First-principles data

[PBEsol] CaZn5O6 (R3): C13 = 96.60 GPa, C33 = 149.4 GPa, C44 = 35.71 GPa, isotropic Poisson ratio (VRH) = 0.375, polycrystalline longitudinal sound velocity = 5.757 km/s, aggregate shear-wave velocity VS = 2.578 km/s
[PET-MAD-S 1.6 (machine-learned potential)] eta-AuSn4 (Ccce), -2.4% biaxial strain in the (100) plane: V/N = 25.0 Å^3/atom; vs measured: unstrained AuSn4 (Aea2): volume = 24.84 Å³/atom (diffraction)